Q: What does HSE06 give for calcium fluosilicate (R-3m, No. 166)?
A: The calculated band gap is 9.85 eV.

Q: What does HSE06 give for WC-type NbN (No. 187)?
A: The calculated band gap is 0.00 eV.
As measured, NbN (Fm-3m) has a band gap of 0 eV (a metal, no gap).

Q: What does DD-r2SCANH give for monoclinic Li<sub>2</sub>TiO<sub>3</sub>?
A: The calculated band gap is 5.63 eV.

Q: What does HSE06 give for beta2-Na2ThF6?
A: The calculated band gap is 9.12 eV.

Task: estimate the PBE result for Pd<sub>4</sub>Ge (No. 87).
Answer: calculated band gap 0.00 eV

Q: What does evGW0 give for kröhnkite-type Na<sub>2</sub>Cd(SO<sub>4</sub>)<sub>2</sub>·2H<sub>2</sub>O?
A: The calculated band gap is 8.28 eV.

Q: What does HSE06 give for MgVO<sub>3</sub> (No. 2)?
A: The calculated band gap is 3.01 eV.

Q: What does r2SCAN give for olivine Mn<sub>2</sub>GeS<sub>4</sub>?
A: The calculated band gap is 1.12 eV.

Task: estimate the r2SCAN result for LiBaSb (No. 187).
Answer: calculated band gap 1.05 eV

Task: estimate the r2SCAN+rVV10 result for K<sub>3</sub>Nb(O<sub>2</sub>)<sub>4</sub> (No. 121).
Answer: calculated band gap 3.29 eV

Q: What does HSE06 give for K<sub>2</sub>Sn<sub>2</sub>S<sub>5</sub> (No. 15)?
A: The calculated band gap is 2.35 eV.
Experimentally, it has a band gap of 2.36 eV (monoclinic).

Q: What does r2SCAN+rVV10 give for AgRhSe<sub>2</sub> (No. 164)?
A: The calculated band gap is 0.00 eV.

Q: What does HSE06 give for AlBAs2 (I-42d)?
A: The calculated band gap is 1.46 eV.

Q: What does r2SCAN+U give for LiFePdF6 (P312)?
A: The calculated band gap is 2.32 eV.

Task: estimate the r2SCAN result for Mg<sub>2</sub>P<sub>2</sub>O<sub>7</sub>·2H<sub>2</sub>O (No. 44).
Answer: calculated band gap 6.23 eV

Task: estimate the HSE06 result for vacancy-ordered double perovskite Cs<sub>2</sub>PdBr<sub>6</sub> (No. 225).
Answer: calculated band gap 1.64 eV
In the lab, it shows a band gap of 1.58 eV (single crystal, diffuse reflectance).